Tl3SeO4F (I4/mcm)
functional: DFT (LDA)
cell volume per atom: 17.5 Å3/atom

InV2O6 (C2/m)
functional: DFT-PBEsol
cell volume per atom: 11.3 Å3/atom

Co4N (Pm-3m)
functional: TM
cell volume per atom: 10.1 Å3/atom

C6BrCl2N3O6 (C2), P = 1.5 GPa
functional: r2SCAN+D3(BJ)
cell volume per atom: 15.1 Å3/atom

Al4Ni2RuMn (P4/mmm)
functional: DFT-PBEsol
cell volume per atom: 12.3 Å3/atom

GeSiCSn (I212121), ε_[010] = -1%, uniaxial
functional: DFT-r2SCAN
cell volume per atom: 17.9 Å3/atom

ordered Ga0.875Al0.125N (Cm), P = 6 GPa
functional: GFN1-xTB (tight binding)
cell volume per atom: 12.2 Å3/atom

MoTiTe4 (P2/m)
functional: r2SCAN+rVV10
remark: doubtful: a missing or small moment may come from starting with too little spin, or none
cell volume per atom: 26.4 Å3/atom

corundum-type V2O3 (R-3c), P = 9 GPa
functional: DFT-r2SCAN
cell volume per atom: 9.7 Å3/atom
lab value: V2O3 (R-3c) at ambient pressure: volume 9.91 Å³/atom (diffraction)

MnK2GeF6 (R-3), (0001) in-plane biaxial strain of +1%
functional: DFT-HSE06
cell volume per atom: 16.0 Å3/atom

Sc3As4 (I-43d)
functional: DFT-r2SCAN
cell volume per atom: 19.6 Å3/atom

SiS2 (I-42d), P = 6 GPa
functional: DFT-r2SCAN
cell volume per atom: 19.2 Å3/atom
lab value: SiS2 (I-42d) at ambient pressure: volume 21.34 Å³/atom (diffraction)

Hg2SnSiP4 (C2)
functional: DFT-PBEsol
cell volume per atom: 22.9 Å3/atom

ZrMgSi2O7 (C2)
functional: DFT-HSE06
cell volume per atom: 11.5 Å3/atom

Rb2TaNbO6 (Imm2)
functional: DFT-HSE06
cell volume per atom: 13.5 Å3/atom

Pb7SSe4Te2 (R-3m), +1.6% uniaxial strain along [11-20]
functional: PET-OMat-S (machine-learned potential)
cell volume per atom: 31.2 Å3/atom

Sr4Sb2Se (I4/mmm)
functional: DFT-PBEsol
cell volume per atom: 37.9 Å3/atom

C6H16Al2Cl4N2 (P-1), ε_[010] = +1%, uniaxial
functional: r2SCAN+D3(BJ)
cell volume per atom: 11.2 Å3/atom

ScCo2Sn (P4/mmm), P4/mmm order with 67% unlike pairs
functional: DFT (LDA)
remark: doubtful
cell volume per atom: 13.9 Å3/atom
lab value: ScCo2Sn (Fm-3m): volume 14.81 Å³/atom (diffraction)

Sn2V (Fddd)
functional: DFT-r2SCAN
cell volume per atom: 20.1 Å3/atom
lab value: volume 20.24 Å³/atom (diffraction)

Ru2MoNb3 (P4/mmm), (001) in-plane biaxial strain of +1%
functional: MACE-MPA-0 (machine-learned potential)
cell volume per atom: 16.6 Å3/atom

Al2Fe3 (Fdd2), (010) in-plane biaxial strain of -2.4%
functional: DFT-PBEsol
cell volume per atom: 11.7 Å3/atom

PdTe2Br6 (P-1)
functional: SCAN+rVV10
cell volume per atom: 32.8 Å3/atom

KAt (P63/mmc)
functional: PET-MAD-S 1.6 (machine-learned potential)
cell volume per atom: 62.0 Å3/atom